DFT results

crystal	space group	case	functional	remark	result	measured
HfTi3Cr3N7	I4mm	O substituting for N (site 6 of 7), 7.14% O	DFT-r2SCAN	not the ground state	unit-cell edge length a 3.030 Å; c-axis length 29.64 Å; average distance from the dopant site to its 6 nearest neighbors 2.169 Å; atomic volume change ΔΩ/Ω0 0.470 %	-
AlInLi₂Se₄	I-42m, No. 121	Ti on the In site, 1 in every 4 substituted	DFT-r2SCAN	-	unit-cell edge length a 5.692 Å; c-axis length 12.01 Å; average distance from the dopant site to its 4 nearest neighbors 2.491 Å; atomic volume change ΔΩ/Ω0 -0.540 %	-
scandium monosulfide	P6₃/mmc, No. 194	-	DFT-r2SCAN	-	unit-cell edge length a 3.614 Å; c-axis length 6.372 Å; crystallographic density Dx 3.550 g/cc; average distance from each atom to its closest neighbor 2.625 Å; minimum interatomic distance 2.625 Å	ScS (NaCl type, Fm-3m): density 3.66 g/cm³ (298 K)
Hf2Zr2Co2In5	P2/m	-	DFT-r2SCAN	-	unit-cell edge length a 7.501 Å; b 3.262 Å; c-axis length 9.029 Å	-
PtSeTe	C2/m	Sb substituting for Te, 1 in 12	DFT-PBEsol	-	unit-cell edge length a 12.17 Å; b 3.891 Å; c-axis length 6.748 Å; average distance from the dopant site to its 3 nearest neighbors 2.674 Å; atomic volume change ΔΩ/Ω0 -0.234 %	-
Sn₂Ni₄CaSr	P-6m2, No. 187	In on the Sn site, 1 in every 8 substituted	DFT-r2SCAN	-	unit-cell edge length a 4.340 Å; c-axis length 10.13 Å; average distance from the dopant site to its 6 nearest neighbors 2.537 Å; atomic volume change ΔΩ/Ω0 0.179 %	-
Pd5Ni4	Immm	-	DFT-r2SCAN	-	unit-cell edge length a 2.714 Å; b 8.087 Å; c-axis length 10.87 Å; crystallographic density Dx 10.67 g/cc; average distance from each atom to its closest neighbor 2.570 Å; minimum interatomic distance 2.549 Å	-
AgTe₃I	Pmna, No. 53	S on the Te site (3-fold site), 1 in every 24 substituted	DFT-r2SCAN	-	unit-cell edge length a 16.36 Å; b 4.969 Å; c-axis length 8.846 Å; average distance from the dopant site to its 3 nearest neighbors 2.512 Å; atomic volume change ΔΩ/Ω0 -1.047 %	-
V2GaC	P63/mmc	-	DFT-r2SCAN	-	unit-cell edge length a 2.917 Å; c-axis length 12.78 Å	a = 2.937, c = 12.875 Å (295 K, powder XRD)
W2Mo5C7	P-6m2	Ta substituting for Mo (site 1 of 3), 6.67% Ta	DFT-r2SCAN	-	unit-cell edge length a 2.916 Å; c-axis length 19.79 Å; average distance from the dopant site to its 6 nearest neighbors 2.229 Å; atomic volume change ΔΩ/Ω0 0.489 %	-
TiRh3	Pm-3m	Re substituting for Ti, 12.5% Re	DFT-r2SCAN	-	unit-cell edge length a 3.819 Å; average distance from the dopant site to its 12 nearest neighbors 2.674 Å; atomic volume change ΔΩ/Ω0 -0.125 %	-
Sc₄CNO₂	I4/mmm, No. 139	-	DFT-r2SCAN	-	unit-cell edge length a 4.522 Å; c-axis length 8.971 Å; crystallographic density Dx 4.307 g/cc; average distance from each atom to its closest neighbor 2.243 Å; minimum interatomic distance 2.243 Å	-
InNaP	C2/m, No. 12	Pb on the P site, 1 in every 12 substituted	DFT-r2SCAN	-	unit-cell edge length a 10.39 Å; b 4.180 Å; c-axis length 7.262 Å; average distance from the dopant site to its 7 nearest neighbors 3.041 Å; atomic volume change ΔΩ/Ω0 2.200 %	-
Co₂TiSi	-	(110) slab, film thickness ~8 Å	DFT-PBEsol	-	unit-cell edge length a 4.018 Å; b 5.683 Å; average distance from each atom to its closest neighbor 2.374 Å; thickness between the outermost atoms 6.206 Å	-
kesterite-type ZnCu₂GeTe₄	-	Pd on the Cu site (site 2 of 2), 1 in every 8 substituted	DFT-r2SCAN	-	unit-cell edge length a 6.024 Å; c-axis length 12.04 Å; average distance from the dopant site to its 4 nearest neighbors 2.618 Å; atomic volume change ΔΩ/Ω0 0.373 %	-
W₄Ta	I4/m, No. 87	-	DFT-r2SCAN	-	unit-cell edge length a 7.139 Å; c-axis length 3.187 Å; crystallographic density Dx 18.74 g/cc; average distance from each atom to its closest neighbor 2.753 Å; minimum interatomic distance 2.745 Å	-
AlPt₄Sc₂Si	Amm2, No. 38	Zn on the Pt site (next to 2 Al, 4 Pt, 4 Sc and 1 Si), 1 in every 24 substituted	DFT-r2SCAN	-	unit-cell edge length a 7.106 Å; b 3.596 Å; c-axis length 10.09 Å; average distance from the dopant site to its 11 nearest neighbors 2.812 Å; atomic volume change ΔΩ/Ω0 0.020 %	-
In₂MgPo₄	I-4, No. 82	Na on the Mg site, 1 in every 5 substituted	DFT-r2SCAN	-	unit-cell edge length a 6.515 Å; c-axis length 12.89 Å; average distance from the dopant site to its 4 nearest neighbors 3.104 Å; atomic volume change ΔΩ/Ω0 0.679 %	-
elpasolite AlLiK₂H₆	-	Na on the K site, 1 in every 8 substituted	DFT-r2SCAN	-	unit-cell edge length a 7.714 Å; average distance from the dopant site to its 12 nearest neighbors 2.681 Å; atomic volume change ΔΩ/Ω0 -1.890 %	-
tetragonal palladium sulfide	-	-	DFT-r2SCAN	-	unit-cell edge length a 6.474 Å; c-axis length 6.636 Å	a = 6.43, c = 6.63 Å (tetragonal)
WRu3Ge4	R3	-	DFT-r2SCAN	-	unit-cell edge length a 6.921 Å; c-axis length 8.435 Å	-
Ba₄SbBr₅	C2/m, No. 12	-	DFT-r2SCAN	-	unit-cell edge length a 19.72 Å; b 4.996 Å; c-axis length 8.571 Å	-
cubic perovskite strontium metasilicate	-	Mn on the Si site, 1 in every 8 substituted	DFT-r2SCAN	-	unit-cell edge length a 3.676 Å; average distance from the dopant site to its 6 nearest neighbors 1.903 Å; atomic volume change ΔΩ/Ω0 1.524 %	-
SnPtNb₁₄	Cmmm, No. 65	-	DFT-r2SCAN	-	unit-cell edge length a 6.863 Å; b 9.232 Å; c-axis length 9.094 Å	-
AuKSe	Cmcm, No. 63	-	DFT-r2SCAN	-	unit-cell edge length a 6.511 Å; b 8.130 Å; c-axis length 6.803 Å	a = 6.494, b = 8.107, c = 6.672 Å (diffraction, on the paper's own axes)
Ag2ZnSiS4	Pc	-	DFT-HSE06	-	unit-cell edge length a 6.442 Å; b 6.603 Å; c-axis length 10.21 Å	-
rock-salt tin(II) telluride	Fm-3m, No. 225	-	DFT-r2SCAN	-	unit-cell edge length a 6.374 Å	a = 6.31 Å (rocksalt)
SmB₂C₂	P4/mbm, No. 127	-	DFT-PBEsol	-	unit-cell edge length a 5.354 Å; c-axis length 3.706 Å; crystallographic density Dx 6.126 g/cc; average distance from each atom to its closest neighbor 1.767 Å; minimum interatomic distance 1.525 Å	c = 3.696 Å (polycrystal, powder X-ray diffraction)
CrMo₂WN₄	P-6m2, No. 187	P on the N site (next to 3 Mo and 3 W), 1 in every 16 substituted	DFT-r2SCAN	-	unit-cell edge length a 2.839 Å; c-axis length 11.31 Å; average distance from the dopant site to its 6 nearest neighbors 2.309 Å; atomic volume change ΔΩ/Ω0 3.288 %	-
SrAuF4	I4/mcm	O substituting for F, 1 in 16	DFT-r2SCAN	-	unit-cell edge length a 5.847 Å; c-axis length 11.05 Å; mean shortest interatomic distance from the doping site 1.909 Å; atomic volume change ΔΩ/Ω0 -0.784 %	-
TiCuGe	Pnma, No. 62	-	DFT-r2SCAN	-	unit-cell edge length a 6.265 Å; b 3.798 Å; c-axis length 7.247 Å	-
chalcopyrite AGSe	I-42d, No. 122	-	DFT-HSE06	-	unit-cell edge length a 6.030 Å; c-axis length 11.06 Å	a = 5.96 Å